Calculated properties

HSEsol predicts that AuCrO2 (C2/m) has a magnetization M of 0.00 μB/atom.
DFT-HSE06 gives WVSe4 (Cmmm) a magnetization M of 0.31 μB/atom.
DFT-PBEsol gives AlBiFe2O6 (R3) (at a pressure of 3 GPa) a magnetization M of 0.00 μB/atom.
DFT-PBE gives Fe<sub>3</sub>Ni<sub>3</sub>P<sub>4</sub>Cl<sub>4</sub> (Imm2, no. 44) (remark: not the ground state) a magnetization M of 0.17 μB/atom.
LAK predicts that NiPd (R-3m) has a magnetization M of 0.55 μB/atom.
DFT-PBEsol gives Co<sub>3</sub>NiIn<sub>2</sub> (Amm2, no. 38) a magnetization M of 0.66 μB/atom.
RPBE predicts that PdFe (P4/mmm, no. 123) (keeping the NiFe lattice) has a magnetization M of 1.57 μB/atom. As measured, unstrained PdFe (alloy, Fm-3m) has a saturation moment per atom of 1.685 μB (magnetic induction).
DFT-PBE gives TbN (Fm-3m) (+1.6% uniaxial strain along [111], other dimensions held) a magnetization M of 3.02 μB/atom. Measurements on unstrained TbN (Fm-3m) find a saturation moment per atom of 3.15 μB (0 K).
DFT-r2SCAN predicts that Rb2K4Ni2O5 (P42/mnm) has a magnetization M of 0.00 μB/atom.
DFT-PBEsol gives AgCuMn<sub>2</sub>Sb<sub>2</sub> (P-4m2, no. 115) a magnetization M of 0.00 μB/atom.
DFT-PBE gives calcite-type manganese carbonate (ε<sub>biax</sub> = +2% in the (10-10) plane, all other strains zero) a magnetization M of 0.00 μB/atom.
DFT-r2SCAN predicts that CoPtAl<sub>2</sub> (P4/mmm, no. 123) (biaxially strained by -1% in the (001) plane) has a magnetization M of 0.23 μB/atom.
rSCAN gives half-Heusler IrMnSb (F-43m, no. 216) a magnetization M of 1.09 μB/atom. As measured, it has a saturation moment per atom of 1.27 μB (C1_b half-Heusler).
revPBE predicts that Li<sub>4</sub>MoFe<sub>3</sub>P<sub>4</sub> (Amm2, no. 38) has a magnetization M of 0.24 μB/atom.
DFT-PBEsol gives ScFe6Ge6 (P6/mmm) (spins alternating (0001) planes) a magnetization M of 0.00 μB/atom.
DFT-PBEsol gives Co3Cu3Al2 (Fmmm) a magnetization M of 0.28 μB/atom.